Li5NCl2 (No. 166), mobile electrons; HSE06 with spin–orbit coupling; thermoelectric power at 300 K and a carrier density of 1e+18 cm⁻³: -497 μV/K; thermoelectric power at 300 K and a carrier density of 1e+19 cm⁻³: -302 μV/K; thermoelectric power at 300 K and a carrier density of 1e+20 cm⁻³: -131 μV/K; thermoelectric power at 300 K and a carrier density of 1e+21 cm⁻³: -36 μV/K
GeV4S8 (F-43m); DFT (r2SCAN) (remark: without LO-TO splitting); highest Γ-point phonon frequency: 432 cm^-1 [observed: highest zone-centre phonon 455 cm⁻¹ (at 100 K, by infrared reflectivity, on a single crystal)]